* trigonal Na2UP2 (sodium uranium phosphide) [P-3m1, no. 164]: DFT-r2SCAN volume 23.4 Å³ per atom
* ZrZn [Pm-3m]: DFT-r2SCAN volume 18.4 Å³ per atom [experiment: volume 18.56 Å³/atom (diffraction)]
* orthorhombic Tl3BiTeS2 [P2_12_12_1, no. 19]: r2SCAN+rVV10 volume 30.3 Å³ per atom
* B2 YZn [Pm-3m]: r2SCAN+rVV10 volume 22.4 Å³ per atom [experiment: volume 22.90 Å³/atom (diffraction)]
* ScVSi [P4/nmm]: DFT-r2SCAN volume 16.6 Å³ per atom
* orthorhombic La-Ni-Pd compound La2NiPd [Amm2, no. 38]: DFT-r2SCAN volume 24.3 Å³ per atom
* tetragonal BaIr2B2H [P4/mmm, no. 123]: DFT-r2SCAN volume 15.0 Å³ per atom
* monoclinic BaY2Si3O10 [P2_1/m, no. 11]: DFT-r2SCAN volume 13.6 Å³ per atom [experiment: volume 13.51 Å³/atom (293 K, diffraction)]
* hexagonal Yb3Si5 (ytterbium silicide) [P-62m, no. 189]: r2SCAN+rVV10 volume 19.3 Å³ per atom
* tetragonal ordered CsIn0.5Al0.5O2 [I-4, no. 82]: DFT-r2SCAN volume 18.9 Å³ per atom
* tetragonal Ba3BN3 [P4/mmm, no. 123]: DFT-r2SCAN volume 21.1 Å³ per atom
* Na6Cr2O9 [Fm-3m]: DFT-r2SCAN volume 14.1 Å³ per atom
* orthorhombic sodium tetrafluoroaluminate (NaAlF4) [Cmcm, no. 63]: DFT-r2SCAN volume 11.7 Å³ per atom [experiment: volume 11.86 Å³/atom (293 K, diffraction)]
* tetragonal Pt5SiSb2 [I4/mcm, no. 140]: DFT-r2SCAN volume 18.7 Å³ per atom
* orthorhombic rubidium germanium iodide (RbGeI3) [P2_12_12_1, no. 19]: r2SCAN+rVV10 volume 38.2 Å³ per atom [experiment: RbGeI3 (Pm-3m): volume 43.07 Å³/atom (diffraction)]
* NaTh4Ni4 [Pmmn]: r2SCAN+rVV10 volume 22.9 Å³ per atom
* rhombohedral Zr-Pd compound Zr3Pd4 [R-3, no. 148]: DFT-r2SCAN volume 18.1 Å³ per atom
* monoclinic YRuSi2 (yttrium ruthenium silicide) [P2_1/m, no. 11]: DFT-r2SCAN volume 17.6 Å³ per atom
* tetragonal K2MgSiTe4 [I-42m, no. 121]: DFT-r2SCAN volume 33.4 Å³ per atom
* hexagonal TbRhP (terbium rhodium phosphide) [P-6m2, no. 187]: DFT-r2SCAN volume 18.6 Å³ per atom
* high-temperature clinoenstatite (MgSiO3) [C2/c]: DFT-r2SCAN volume 10.8 Å³ per atom [experiment: MgSiO3 (Pbca): volume 10.41 Å³/atom (diffraction)]
* hexagonal Hf4Hg4N3 (hafnium mercury nitride) [P-6m2, no. 187]: DFT-r2SCAN volume 17.1 Å³ per atom
* NpNSe [P4/nmm]: DFT-r2SCAN volume 17.1 Å³ per atom
* tetragonal SrGeN2 [I-42d, no. 122]: DFT-r2SCAN volume 14.3 Å³ per atom